Calculated properties

1. ThAlB [P63/mmc]: r2SCAN+rVV10 formation energy per atom -0.41 eV atom⁻¹
2. antimony sulfochloride [Pnma]: r2SCAN+rVV10 formation energy per atom -0.69 eV atom⁻¹
3. CeOsPN [P4/nmm]: r²SCAN formation energy per atom -1.18 eV atom⁻¹
4. KLiS [P4/nmm]: HSE06 formation energy per atom -1.33 eV atom⁻¹
5. K2CuSbCl6 [Fm-3m]: r2SCAN+rVV10 formation energy per atom -1.46 eV atom⁻¹
6. distrontium titanate [P4/mmm]: r²SCAN formation energy per atom -3.32 eV atom⁻¹ [experiment: Sr2TiO4 (I4/mmm): formation enthalpy -2288 kJ/mol (298 K, Kubaschewski's thermochemical tables)]
7. KB5C [Pm]: r²SCAN formation energy per atom -0.19 eV atom⁻¹
8. cotunnite-type lead dibromide [Pnma]: HSE06+D3 formation energy per atom -0.99 eV atom⁻¹ [experiment: formation enthalpy -279 kJ/mol (298 K)]
9. TeS2 [C2]: r²SCAN formation energy per atom 0.06 eV atom⁻¹
10. CaVO2N [P4mm]: r²SCAN formation energy per atom -2.37 eV atom⁻¹
11. Ca3Pd4Ga4 [I-43m]: r²SCAN formation energy per atom -0.75 eV atom⁻¹
12. Rb2CaSnF6 [R-3]: r²SCAN formation energy per atom -3.13 eV atom⁻¹